DFT results

compound; space group; system; measured; theory; remark; result
alpha-Mg; -; -; electron–phonon coupling constant = 0.29 (hcp, tunnelling, proximity tunnel effect); r2SCAN; not checked against measurements; "electron-phonon coupling constant λ 0.230; transport electron-phonon coupling constant λ_tr (along a) 0.201; transport electron-phonon coupling constant λ_tr (along c) 0.199; logarithmic average phonon energy ω_log 20.8 meV"
δ-Al3Pd2; -; -; -; r2SCAN; not checked against measurements; "electron-phonon coupling constant λ 0.196; transport electron-phonon coupling constant λ_tr (along a) 0.205; transport electron-phonon coupling constant λ_tr (along c) 0.184; logarithmic average phonon energy ω_log 21.7 meV"
CaCu5-type Cu5Sr; -; -; -; r2SCAN+SOC; not checked against measurements; "electron-phonon coupling constant λ 0.300; transport electron-phonon coupling constant λ_tr (along a) 0.278; transport electron-phonon coupling constant λ_tr (along c) 0.327; logarithmic average phonon energy ω_log 13.5 meV"
Al3Pt2; P-3m1, #164; -; -; PBEsol; not checked against measurements; "electron-phonon coupling constant λ 0.169; transport electron-phonon coupling constant λ_tr (along a) 0.169; transport electron-phonon coupling constant λ_tr (along c) 0.157; logarithmic average phonon energy ω_log 19.9 meV"
hexagonal Laves phase Os2Lu; -; -; electron–phonon coupling constant = 0.59 (hexagonal Laves C14, MgZn2-type, by McMillan's formula, heat capacity with McMillan inversion); r2SCAN+SOC; not checked against measurements; "electron-phonon coupling constant λ 1.07; transport electron-phonon coupling constant λ_tr (along a) 1.05; transport electron-phonon coupling constant λ_tr (along c) 1.06; logarithmic average phonon energy ω_log 12.2 meV"
YNi2Si2; I4/mmm; -; -; r2SCAN; not checked against measurements; "electron-phonon coupling constant λ 0.396; transport electron-phonon coupling constant λ_tr (along a) 0.459; transport electron-phonon coupling constant λ_tr (along c) 0.424; logarithmic average phonon energy ω_log 21.0 meV"
AuCu3-type Sn3La; -; -; electron–phonon coupling constant = 0.8 (by McMillan's formula, experimental value quoted from Toxen et al.); r2SCAN; "not checked against measurements; the lattice has imaginary phonons at 295 K in one or more functionals"; "electron-phonon coupling constant λ 1.21; transport electron-phonon coupling constant λ_tr 1.27; logarithmic average phonon energy ω_log 7.55 meV"
S-phase MgCuAl2; -; -; -; r2SCAN; not checked against measurements; "electron-phonon coupling constant λ 0.260; transport electron-phonon coupling constant λ_tr (along a) 0.246; transport electron-phonon coupling constant λ_tr (along b) 0.252; transport electron-phonon coupling constant λ_tr (along c) 0.240; logarithmic average phonon energy ω_log 23.9 meV"
ZnCdPt2; P4/mmm, #123; -; -; RPBE; not checked against measurements; "electron-phonon coupling constant λ 0.161; transport electron-phonon coupling constant λ_tr (along a) 0.169; transport electron-phonon coupling constant λ_tr (along c) 0.163; logarithmic average phonon energy ω_log 10.0 meV"
beta-WB; -; -; -; PBEsol; not checked against measurements; "electron-phonon coupling constant λ 0.667; transport electron-phonon coupling constant λ_tr (along a) 0.703; transport electron-phonon coupling constant λ_tr (along b) 0.645; transport electron-phonon coupling constant λ_tr (along c) 0.744; logarithmic average phonon energy ω_log 23.1 meV"
InTi2C MAX phase; -; -; -; r2SCAN; not checked against measurements; "electron-phonon coupling constant λ 0.134; transport electron-phonon coupling constant λ_tr (along a) 0.158; transport electron-phonon coupling constant λ_tr (along c) 0.141; logarithmic average phonon energy ω_log 30.9 meV"
rock-salt TaC; Fm-3m, #225; -; electron–phonon coupling constant = 0.65 (rock salt, powder, by McMillan's formula, specific heat and Tc with McMillan formula); PBEsol; "not checked against measurements; the phonons aren't converged"; "electron-phonon coupling constant λ 0.784; transport electron-phonon coupling constant λ_tr 1.05; logarithmic average phonon energy ω_log 22.1 meV"
Mo; Im-3m, #229; -; electron–phonon coupling constant = 0.41 (by McMillan's formula, inverted McMillan formula from Tc and the Debye temperature); r2SCAN; not checked against measurements; "electron-phonon coupling constant λ 0.419; transport electron-phonon coupling constant λ_tr 0.389; logarithmic average phonon energy ω_log 23.0 meV"
NiB; Cmcm; -; -; PBEsol; not checked against measurements; "electron-phonon coupling constant λ 0.223; transport electron-phonon coupling constant λ_tr (along a) 0.239; transport electron-phonon coupling constant λ_tr (along b) 0.268; transport electron-phonon coupling constant λ_tr (along c) 0.282; logarithmic average phonon energy ω_log 31.8 meV"
ε1-Cu3Ge; -; with b the longer of the a and b axes; -; RPBE; not checked against measurements; "electron-phonon coupling constant λ 0.339; transport electron-phonon coupling constant λ_tr (along a) 0.350; transport electron-phonon coupling constant λ_tr (along b) 0.350; transport electron-phonon coupling constant λ_tr (along c) 0.361; logarithmic average phonon energy ω_log 13.2 meV"
Al2Pd; Fm-3m, #225; -; -; r2SCAN; not checked against measurements; "electron-phonon coupling constant λ 0.416; transport electron-phonon coupling constant λ_tr 0.415; logarithmic average phonon energy ω_log 17.9 meV"
LiBi; P4/mmm; -; electron–phonon coupling constant = 0.66 (by McMillan's formula, inverted McMillan formula); RPBE; not checked against measurements; "electron-phonon coupling constant λ 0.644; transport electron-phonon coupling constant λ_tr (along a) 0.762; transport electron-phonon coupling constant λ_tr (along c) 0.686; logarithmic average phonon energy ω_log 7.49 meV"
PtIn2; Fm-3m; -; -; r2SCAN+SOC; not checked against measurements; "electron-phonon coupling constant λ 0.341; transport electron-phonon coupling constant λ_tr 0.316; logarithmic average phonon energy ω_log 10.4 meV"
D022 NbPd3; I4/mmm; -; -; r2SCAN; not checked against measurements; "electron-phonon coupling constant λ 0.255; transport electron-phonon coupling constant λ_tr (along a) 0.249; transport electron-phonon coupling constant λ_tr (along c) 0.238; logarithmic average phonon energy ω_log 16.8 meV"
Pt7Cu; Fm-3m; -; -; RPBE; not checked against measurements; "electron-phonon coupling constant λ 0.430; transport electron-phonon coupling constant λ_tr 0.438; logarithmic average phonon energy ω_log 10.8 meV"
AlTi2N; P6_3/mmc, #194; -; -; PBEsol; not checked against measurements; "electron-phonon coupling constant λ 0.267; transport electron-phonon coupling constant λ_tr (along a) 0.275; transport electron-phonon coupling constant λ_tr (along c) 0.277; logarithmic average phonon energy ω_log 34.7 meV"
TiAl3-type Pd3Ta; -; -; -; RPBE; not checked against measurements; "electron-phonon coupling constant λ 0.181; transport electron-phonon coupling constant λ_tr (along a) 0.185; transport electron-phonon coupling constant λ_tr (along c) 0.183; logarithmic average phonon energy ω_log 14.3 meV"
Ga2InAu2; P6_3/mmc, #194; -; -; RPBE; not checked against measurements; "electron-phonon coupling constant λ 0.619; transport electron-phonon coupling constant λ_tr (along a) 0.573; transport electron-phonon coupling constant λ_tr (along c) 0.613; logarithmic average phonon energy ω_log 7.73 meV"
InAuLi2; F-43m, #216; -; -; r2SCAN+SOC; not checked against measurements; "electron-phonon coupling constant λ 0.462; transport electron-phonon coupling constant λ_tr 0.456; logarithmic average phonon energy ω_log 10.0 meV"